Computed values

Al4 Ir5 Ta1 in No. 123 / HSE / volume per atom 13.8 Å3/atom
Cu1 In1 Pt1 Sc1 in No. 216 / SCAN / volume per atom 16.6 Å3/atom
C3 Hf1 Ta1 W1 in No. 44 / GGA-PBEsol / volume per atom 11.0 Å3/atom
C2 Si1 Ti1 in No. 160, biaxial ε∥ = -1%, (0001) plane / SCAN+rVV10 / volume per atom 11.5 Å3/atom
cinnabar HgTe / optB88-vdW / volume per atom 33.1 Å3/atom; vs lab value: HgTe (F-43m): volume = 34.01 Å³/atom (diffraction)
Fe3 Se4 in No. 227 / r²SCAN (remark: not the ground state; doubtful) / volume per atom 20.3 Å3/atom; vs lab value: Fe3 Se4 (C2/m): volume = 17.70 Å³/atom (diffraction)
Ge1 Se1 Sn1 Te1 in No. 160, P = 0.5 GPa / r²SCAN / volume per atom 27.8 Å3/atom
Hg2 Mg1 Se3 in No. 186 / r²SCAN / volume per atom 28.5 Å3/atom